Computed values

| Crystal | Space group | System | Theory | Remark | Result | experiment |
|---|---|---|---|---|---|---|
| HfScP2 | P4/mmm, tetragonal | - | PBEsol | - | formation energy -1.47 eV atom⁻¹ | - |
| BaSbO3 | R-3, rhombohedral | -2.25% biaxial strain in the (11-20) plane, other dimensions held | HISS+SOC | - | calculated minimum direct band gap 3.425 eV; ΔE vs. the undeformed cell 16.24 meV per atom; mean in-plane stress σ∥ (positive = tensile) -8.215 GPa | unstrained BaSbO3 (breathing-distorted cubic perovskite, Fm-3m): smallest direct gap = 2.54 eV (powder, 300 K, diffuse reflectance spectroscopy) |
| AlInAu2S2Se2 | C2, monoclinic | -2% biaxial strain in the (010) plane | SevenNet-l3i5 (machine-learned potential) | - | ΔE vs. the undeformed cell 4.172 meV per atom; mean in-plane stress σ∥ (positive = tensile) -1.344 GPa | - |
| SnMgPb2Se4 | P2/m, monoclinic | +2.25% uniaxial strain along [010], other dimensions held | r2SCAN | - | ΔE vs. the undeformed cell 3.650 meV per atom; uniaxial tensile stress (negative in compression) 1.900 GPa | - |
| Ag3Au4 | I4/mmm, tetragonal | - | PET-OMat-S (machine-learned potential) | - | lowest zone-center optical phonon frequency (negative if imaginary) 30.72 cm^-1 | - |
| Sn2Pb2SSe2Te | Pmm2 | - | HSE06 | - | calculated energy band gap 0.00 eV | - |
| WTa5 | Cmmm, orthorhombic | - | PET-OMAD-S (machine-learned potential) | - | formation energy -0.02 eV atom⁻¹ | - |
| Sc2In2Se5S | Cm | - | rVV10 | - | mean bond length between the Sc site and its 6 nearest neighbours 2.743 Å | - |
| InGa4As2N2Sb | Cm | - | HSE06 | doubtful: it includes the strain energy of another functional's geometry | formation energy -0.15 eV atom⁻¹ | - |
| MgHfCuZn | Imm2 | - | r2SCAN | - | calculated energy band gap 0.00 eV | - |
| Sc6CoO12 | R-3 | - | PBEsol | - | lowest zone-center optical phonon frequency (negative if imaginary) 112.6 cm^-1 | - |
| ScCaS2 | P4/mmm, tetragonal | - | LDA | - | D(E) averaged from about 0.2 eV below to about 0.2 eV above EF 0.368 states/eV per atom; avg. Fermi velocity vF 6.052 10⁵ m/s | - |
| foordite Nb2SnO6 | - | -4.5% biaxial strain in the (001) plane, other dimensions held | HSE06 | - | calculated energy band gap 2.15 eV | unstrained Nb2SnO6 (C2/c): band gap = 2.4 eV |
| TiTa2ZrB4 | Pmm2, orthorhombic | - | TPSS | - | calculated energy band gap 0.00 eV | - |
| GaTlSSe | P6_3mc, hexagonal | - | rVV10 | - | lowest zone-center optical phonon frequency (negative if imaginary) 15.87 cm^-1 | - |
| AlInCl6 | C2, monoclinic | +1% biaxial strain in the (001) plane, other dimensions held | rVV10 | - | ΔE vs. the undeformed cell 1.102 meV per atom; mean in-plane stress σ∥ (positive = tensile) 0.700 GPa | - |